DFT results

Task: estimate the PBEsol+D3(BJ) result for the (100) surface of NaAgO2 (C2/m) (11.2 Å film).
Answer: calculated smallest direct gap 0.907 eV

Q: What does PBE0@PBE give for the (110) surface of rock-salt SrS (Fm-3m) (10.7 Å film)?
A: The calculated smallest direct gap is 3.644 eV.
In the lab, bulk SrS (NaCl structure, Fm-3m) shows a smallest direct gap of 4.83 eV (2 K, at X).

Q: What does HSEsol give for a (11-20)-oriented hexagonal-diamond germanium surface (hydrogen-terminated film, 6.0 Å thick)?
A: The calculated smallest direct gap is 2.997 eV.

Q: What does HSE06@PBE give for a (10-10)-oriented hexagonal InAlS3 surface (P63/mmc) (6.8-Å-thick slab)?
A: The calculated smallest direct gap is 2.062 eV.

Task: estimate the HSE06@PBE result for a (100)-oriented tetragonal thallium gallium telluride surface (I4/mcm) (8.4-Å-thick slab).
Answer: calculated smallest direct gap 1.437 eV

Task: estimate the HSE06@PBE result for a two-dimensional structure of rhombohedral BiSbSe2Te (R3m) (2 layers thick).
Answer: calculated smallest direct gap 0.964 eV
In experiments on bulk BiSbSe2Te (tetradymite solid solution, R-3m), the band gap is 0.3 eV (77 K, scanning tunneling spectroscopy).

Task: estimate the HSE06 result for hexagonal GaVC2 (P63mc).
Answer: calculated smallest direct gap 1.673 eV

Task: estimate the PBE0@PBE result for a (010)-oriented orthorhombic magnesium germanium nitride surface (Pna21) (6.6-Å-thick slab).
Answer: calculated smallest direct gap 4.065 eV
Measurements on MgGeN2 (Pna21) find a band gap of 4.28 eV (film, optical transmittance).

Task: estimate the PBE+D3(BJ) result for a two-dimensional structure of hexagonal MoSSe (P63mc) (2 layers thick).
Answer: calculated smallest direct gap 1.071 eV

Q: What does PBE0@PBE give for a (110)-oriented orthorhombic LaSO surface (Cmce) (10.9-Å-thick slab)?
A: The calculated smallest direct gap is 3.713 eV.

Q: What does HSE06@PBE give for the (11-20) surface of HgZn3S4 (P3m1) (5.8 Å film)?
A: The calculated smallest direct gap is 3.183 eV.

Q: What does HSE06@PBE give for a (110)-oriented tetragonal SnGeO4 surface (I41md) (7.0-Å-thick slab)?
A: The calculated smallest direct gap is 3.245 eV.

Task: estimate the HSE06 result for a (110) slab of dreyerite (BVO) (7.7-Å-thick slab).
Answer: calculated smallest direct gap 3.430 eV

Task: estimate the PBE result for a (001)-oriented tetragonal calcium tungsten oxide surface (I41/a) (8.6-Å-thick slab).
Answer: calculated smallest direct gap 3.948 eV

Q: What does HSEsol give for rhombohedral BiSbSe3 (R3m) (remark: doubtful: the step to a band edge, which was taken from another method's bands, may not hold here)?
A: The calculated smallest direct gap is 0.148 eV.

Task: estimate the HSE06@PBE result for skippenite (Bi2Se2Te) (R-3m).
Answer: calculated smallest direct gap 0.944 eV
Measurements on Bi2Se2Te (alloy, R-3m) find a band gap of 0.25 eV (ARPES at 10-80 K).

Task: estimate the PBE result for a (010)-oriented orthorhombic MgZn2O3 surface (Imm2) (19.6-Å-thick slab).
Answer: calculated smallest direct gap 1.540 eV
As measured, MgZn2O3 (alloy, P63mc) has a band gap of 3.99 eV (film, optical transmission).

Q: What does r²SCANh give for orthorhombic PdSeS (Pca21)?
A: The calculated smallest direct gap is 1.919 eV.
In experiments on PdSeS (alloy, Pbca), the band gap is 0.65 eV.

Q: What does HSE06@PBE give for alpha-quartz silicon dioxide?
A: The calculated smallest direct gap is 8.091 eV.
Experiment gives SiO2 (P42/mnm) an optical gap of 8.75 eV (single crystal, 290 K, optical absorption threshold).

Q: What does r2SCAN give for a (100)-oriented t-hafnia surface (10.8-Å-thick slab)?
A: The calculated smallest direct gap is 4.404 eV.
Experiment gives bulk HfO2 (monoclinic, P21/c) a smallest direct gap of 5.61 eV (powder, 300 K, diffuse reflectance).

Q: What does PBE give for a thin film exposing the (001) face of zirconium dioxide (thickness ≈ 14 Å, Se substituted for the outermost O)?
A: The calculated smallest direct gap is 1.719 eV.

Task: estimate the PBEsol result for a (001)-oriented rock-salt tin(II) telluride surface (6.3-Å-thick slab).
Answer: calculated smallest direct gap 0.523 eV
When bulk SnTe (NaCl type, Fm-3m) is measured, the band gap is 0.18 eV (300 K).

Task: estimate the HSE06@PBE result for a (010)-oriented monoclinic Ge2STe surface (Cm) (4.0-Å-thick slab).
Answer: calculated smallest direct gap 1.858 eV

Q: What does HSE06@PBE give for a (101)-oriented tetragonal lithium magnesium nitride surface (P42/mmc) (8.6-Å-thick slab)?
A: The calculated smallest direct gap is 2.152 eV.
Experimentally, bulk LiMgN (alloy, Fm-3m) has a band gap of 3.3 eV.